Calculated properties

compound, space group, system, theory, theoretical band gap [eV], experiment
La₂AgSbO₆, P2₁/c, -, r2SCAN meta-GGA, 2.5, -
AgIrS₂, P2₁/m, start: r²SCAN, GW (G0W0@r²SCAN), 1.6, -
Na2Ni2C6O15, R-3c, -, r²SCAN+U, 4.2, -
SnTe (tin(II) telluride), P6₃/mmc, -, HSE06 hybrid DFT, 0.0, "SnTe (NaCl type, Fm-3m): band gap = 0.18 eV (at L)"
TlBO₃, Pnma, -, HSE06 hybrid DFT, 1.3, -
MgAl₄As₄S, R3m, -, HSE06 hybrid DFT, 1.9, -
ordered CaTe₀.₂Se₀.₈, R3̄m, -, HSE06 hybrid DFT, 2.2, -
La3ScS, P4/nmm, -, r²SCAN+rVV10, 0.0, -
KLi2AgP2O7, C2221, -, DD-r²SCANH with spin-orbit coupling, 7.4, -
Mg₃Al₄As₆S₈Cl₂, P3̄m1, -, HSE06 hybrid DFT, 2.2, -
Na₃GaSiO₅, Pna2₁, -, HSE06 hybrid DFT, 4.7, -
MgAl₂Te₄, P6₃mc, -, HSE06 hybrid DFT, 1.4, -
K₂PbS₂, P31m, -, HSEsol, 2.0, -
Sr₃CaHfO₆, R3̄c, -, HSE06 hybrid DFT, 5.5, -
TaNbV₁₆N₁₈, Amm2, -, r2SCAN meta-GGA, 0.0, -
PbSb2O6-type strontium metaantimonate, P3̄1m, start: r²SCAN, GW (G0W0@r²SCAN), 5.7, "band gap = 5.0 eV (powder, optical)"
K₂Pt₈P, Amm2, -, r2SCAN meta-GGA, 0.0, -
HfTa₂O₃(PO₄)₂F₂, P2₁, -, HSE06 hybrid DFT, 4.4, -
MgCu₂Si₂, I4/mmm, -, r2SCAN meta-GGA, 0.0, -
AlGeTe, P3̄m1, -, HSE06 hybrid DFT, 1.3, -
Cs6InAs3, P21/m, -, HSE06 hybrid DFT, 1.4, -
SnAs₂O₇, C2, -, DD-r²SCANH with spin-orbit coupling, 6.2, -
NaCu₃Hf₂O₆, C2/m, -, optB86b-vdW, 2.2, -
CsRbSi4O9, P63, -, HSE06 hybrid DFT, 6.7, -